Simulation summary

formula & space group & system & functional & energy of formation [eV/atom] & experiment \\
\hline
cubic Tl3NbSe4 & I-43m, cubic & - & r2SCAN+rVV10 & -0.68 & - \\
tetragonal MnFeCo2 & P4/mmm, tetragonal & - & OFR2 & -0.13 & - \\
tetragonal HeSr3Al2O6 & I4/mmm, tetragonal & - & DFT-r2SCAN & -2.86 & - \\
hexagonal LaRh3 & P6_3/mmc, hexagonal & - & DFT-r2SCAN & -0.56 & - \\
La2MnN3 & P1 & - & DFT-r2SCAN & -1.27 & - \\
Mg2ZrO4 & Pbam & - & DFT-r2SCAN & -3.20 & - \\
cubic Mg3BeTe4 & P-43m, cubic & - & DFT-r2SCAN & -0.87 & - \\
AgAlSnSe4 & I-4 & - & r2SCAN+rVV10 & -0.58 & - \\
cubic holmium monobismuthide & Fm-3m, cubic & - & DFT-r2SCAN & -1.09 & formation enthalpy -220.6 kJ/mol (powder, 298 K, Knudsen effusion mass spectrometry) \\
CuAu-ordered Ga2SbAs & P-4m2 & - & DFT-HSE06 & -0.32 & - \\
orthorhombic Ba(NO3)Cl & Pnma, orthorhombic & - & r2SCAN+rVV10 & -1.70 & - \\
triclinic Bi24VSb7Te48 & P1, triclinic & - & r2SCAN+rVV10 & -0.19 & - \\
tetragonal CeNi2Sn2 & P4/nmm, tetragonal & - & DFT-r2SCAN & -0.54 & - \\
orthorhombic Ca2PF & Pmmn, orthorhombic & - & DFT-r2SCAN & -2.41 & - \\
K2MgSnS4 & C2 & no spin & r2SCAN+rVV10 & -1.24 & - \\
rhombohedral Zn7Pd(O2)8 & R-3, rhombohedral & - & DFT-r2SCAN & -0.77 & - \\
monoclinic BaAu2Bi2 & P2_1/m, monoclinic & - & r2SCAN+rVV10 & -0.57 & - \\
monoclinic Lu2ZrO5 & C2/c, monoclinic & - & DFT-r2SCAN & -3.77 & - \\
rhombohedral KCu4As2 & R-3m, rhombohedral & - & DFT-r2SCAN & -0.23 & - \\
tetragonal Sc5Te4 & I4/m, tetragonal & - & r2SCAN+rVV10 & -1.16 & - \\
Cs8Hg7RhH8F48 & Cm & - & DFT-r2SCAN & -1.76 & - \\
tetragonal La4Ga2O & I4/mmm, tetragonal & - & DFT-r2SCAN & -1.23 & - \\
Tm5Pt3 & P63/mcm & - & DFT-r2SCAN & -1.15 & - \\
monoclinic ZnRuO4 & P2/c, monoclinic & - & r2SCAN+U & -1.01 & - \\